Computed values

Q: What does LDA give for moschelite (mercurous iodide)?
A: The calculated bandgap is 1.32 eV.
Experiment gives it a band gap of 2.37 eV (at 300 K, by optical absorption, on a single crystal).

Task: estimate the LDA result for Cs₂HgBr₄ (cesium tetrabromomercurate) (P2₁, No. 4) (fixed Cs₂HgI₄ cell).
Answer: calculated bandgap 2.62 eV